Simulation summary

1. Ge5Si (P3m1, no. 156), +1% biaxial strain parallel to (0001): GFN1-xTB (tight binding) calculated Eg (direct) 0.209 eV
2. LaScAl2O6 (R32): DFT (LDA) calculated Eg (direct) 3.839 eV
3. TiSiC2 (P63mc), +1.6% biaxial strain in the (11-20) plane: GW (G0W0@PBE) calculated Eg (direct) 1.691 eV
4. AlSc2N3 (aluminum scandium nitride) (Immm, no. 71), 6 GPa: DFT (PBE) calculated Eg (direct) 1.574 eV
5. bismuth niobate (Cmmm, no. 65): DFT (LDA) calculated Eg (direct) 1.347 eV; vs experimental value: BiNbO4 (P-1): band gap 3.36 eV (powder, diffuse reflectance)
6. Sb2OS2, sheet, +2.4% uniaxial strain in its plane, at right angles to a shortest lattice vector: LAK calculated Eg (direct) 2.457 eV
7. B6P5N (Cm, no. 8), applied [100]–[010] shear of +1.5%: r2SCAN+rVV10 calculated Eg (direct) 2.064 eV
8. Sc3In2AlN6 (C2/m): PBE0 calculated Eg (direct) 3.836 eV